Calculated properties

orthorhombic ordered IrSn0.5Ge0.5 in Pmmn
functional: DFT-r2SCAN
magnetization M: 0.00 Bohr magnetons per atom

zinc-blende AlAs in F-43m
functional: DFT-PBEsol
magnetization M: 0.00 Bohr magnetons per atom

monoclinic Li3Ti4PdPt3In3Sn in Cm
functional: r2SCAN+rVV10
magnetization M: 0.00 Bohr magnetons per atom

monoclinic Ga8Ge2O15 in C2/m
functional: DFT-r2SCAN
magnetization M: 0.00 Bohr magnetons per atom

HgGa2Te2 in P-6m2
functional: DFT-r2SCAN
magnetization M: 0.00 Bohr magnetons per atom

rhombohedral PbBiSe3 in R3m
functional: r2SCAN+rVV10
magnetization M: 0.00 Bohr magnetons per atom

orthorhombic Re8RuOs in Amm2
functional: DFT-r2SCAN
magnetization M: 0.00 Bohr magnetons per atom

cubic Rh2MnPb in Fm-3m
functional: DFT-r2SCAN
magnetization M: 1.26 Bohr magnetons per atom
lab value: net moment 1.03 μB/atom

Gd4Sc4W3MoO24 in P1
functional: DFT-r2SCAN
remark: the magnetic order is undecided
magnetization M: 0.00 Bohr magnetons per atom

monoclinic Lu2O2(O2) in P2_1/c
functional: DFT-r2SCAN
magnetization M: 0.00 Bohr magnetons per atom

orthorhombic AgZn2InS4 in Pmn2_1
functional: DFT-r2SCAN
magnetization M: 0.00 Bohr magnetons per atom

CaPb4Se5 in R-3m
functional: r2SCAN+rVV10
magnetization M: 0.00 Bohr magnetons per atom

In6WO12 in R-3
functional: DFT-HSE06
magnetization M: 0.00 Bohr magnetons per atom

Zn4Al13O22(NO2)2F in P-1
functional: r2SCAN+rVV10
magnetization M: 0.00 Bohr magnetons per atom

orthorhombic CuSi2N3 in Imm2
functional: DFT-HSE06
magnetization M: 0.00 Bohr magnetons per atom

hexagonal Li2S in P6_3/mmc
functional: r2SCAN+D4
magnetization M: 0.00 Bohr magnetons per atom

orthorhombic Be2GeSiN4 in Pmn2_1
functional: DFT-HSE06
magnetization M: 0.00 Bohr magnetons per atom

orthorhombic CsGaSCl2 in Immm
functional: DFT-HSE06
magnetization M: 0.00 Bohr magnetons per atom

tetragonal Sc2Au5Al in P4/mmm
functional: DFT-r2SCAN
magnetization M: 0.00 Bohr magnetons per atom

trigonal MgBe2N2 in P-3m1
functional: DFT-r2SCAN
magnetization M: 0.00 Bohr magnetons per atom

ZnSnO2 in Pnnm
functional: r2SCAN+rVV10
magnetization M: 0.00 Bohr magnetons per atom

trigonal YScTe2 in P-3m1
functional: DFT-r2SCAN
magnetization M: 0.00 Bohr magnetons per atom

tetragonal Na4TeO5 in I4
functional: DFT-r2SCAN
magnetization M: 0.00 Bohr magnetons per atom

cubic Mg3Bi2 in Ia-3
functional: DFT-r2SCAN
magnetization M: 0.00 Bohr magnetons per atom

Mg2Ge3O8 in C2/m
functional: DFT-r2SCAN
magnetization M: 0.00 Bohr magnetons per atom

triclinic In3Sn(PF6)3Cl2 in P1
functional: r2SCAN+rVV10
magnetization M: 0.00 Bohr magnetons per atom

MgBeO2 in I-42d
functional: r2SCAN+rVV10
magnetization M: 0.00 Bohr magnetons per atom

Fe2O3 in Pnnm
functional: r2SCAN+U
magnetization M: 0.00 Bohr magnetons per atom
lab value: Fe2O3 (phase not stated): saturation moment per atom 0.48 μB (saturation moment at 0 K, printed per Fe atom, ferromagnetic form)

orthorhombic Rb3Lu5Ta2O14 in Cmcm
functional: r2SCANh
magnetization M: 0.00 Bohr magnetons per atom

tetragonal TaRh2GaGe4 in P-4n2
functional: DFT-PBEsol
magnetization M: 0.00 Bohr magnetons per atom

Mg2HfZr3N6 in C2/m
functional: DFT-r2SCAN
magnetization M: 0.00 Bohr magnetons per atom

Lu3Pd8Sb4 in Fm-3m
functional: DFT-r2SCAN
magnetization M: 0.00 Bohr magnetons per atom